Formula & Space group & Case & measured & Method & Remark & Result \\
\hline
MgNbSb & P4/nmm & - & - & rev-vdW-DF2 & - & ΔE_f -0.26 eV atom⁻¹ \\
C40 tungsten disilicide & - & - & WSi2 (I4/mmm): volume 13.48 Å³/atom (diffraction) & MACE-MPA-0 (machine-learned potential) & - & cell volume per atom 13.4 Å^3/atom \\
NaZrRhSn & F-43m & - & - & DFT-PBEsol & - & theoretical energy band gap 1.16 eV \\
Mo₂WB₆ & R3̄m & - & - & DFT-HSE06 & - & Debye characteristic temperature from elastic data 664.0 K \\
CaMo2O4 & I41/amd & - & - & DFT-r2SCAN & - & max. atomic spin moment m_s 1.676 Bohr magnetons \\
CaPtAl2 & R3m & - & - & PET-OMat-S (machine-learned potential) & - & K_0 65 GPa \\
Heusler MnCo2Ti & Fm-3m & on the lattice of MnCo2Sn & - & PET-OMat-S (machine-learned potential) & - & lowest optical phonon frequency at Γ (imaginary shown as negative) 183.7 cm^-1 \\
YScSbAsO₈ & I4̄m2 & - & - & DFT-PBEsol & - & cell volume per atom 13.0 Å^3/atom \\
CuNbVO6 & P1 & - & - & DFT-HSE06 & doubtful & hole effective mass (harmonic mean over directions) 2.724 m_0 \\
Y₄Ga₂N & I4/mmm & - & - & DFT-PBEsol & - & lowest optical phonon frequency at Γ (imaginary shown as negative) 85.37 cm^-1 \\
ZnSeSC2O6F6 & R3 & - & - & HSE06+D3(BJ) & - & effective mass of electrons 1.10 m_0 \\
dihafnium sulfide & P6₃/mmc & (0001) plane strained biaxially by -0.75% & - & DFT-HSE06 & doubtful & near-Fermi-level density of states (DOS, window half-width ≈ 0.2 eV) 0.361 states/eV per atom \\
zinc-blende mercuric selenide & F4̄3m & (110) plane strained biaxially by +2%, remaining dimensions unchanged & - & PET-OMat-S (machine-learned potential) & - & lowest optical phonon frequency at Γ (imaginary shown as negative) 99.33 cm^-1 \\
ordered AlP₀.₅Sb₀.₅ & P3m1 & - & - & DFT-r2SCAN & - & lowest optical phonon frequency at Γ (imaginary shown as negative) 76.23 cm^-1; average κ_L at 300 K 36.70 W m⁻¹ K⁻¹; lattice thermal conductivity κ_⊥ (normal to c) at 300 K 42.41 W m⁻¹ K⁻¹; lattice thermal conductivity parallel to c (300 K) 25.29 W m⁻¹ K⁻¹; isotopically pure lattice thermal conductivity κ_pure at 300 K, averaged over x, y and z 37.60 W m⁻¹ K⁻¹ \\
Ba₂AgAuO₄ & C2/m & applied [100]–[001] shear of +2.25% & - & DFT-HSE06 & - & theoretical energy band gap 2.15 eV \\
Al4ZrSiO10 & Amm2 & - & - & DFT-PBEsol & - & polycrystalline longitudinal sound velocity 8.934 km/s; speed of sound (shear waves, polycrystal) 4.802 km/s; Debye characteristic temperature from elastic data 735.9 K \\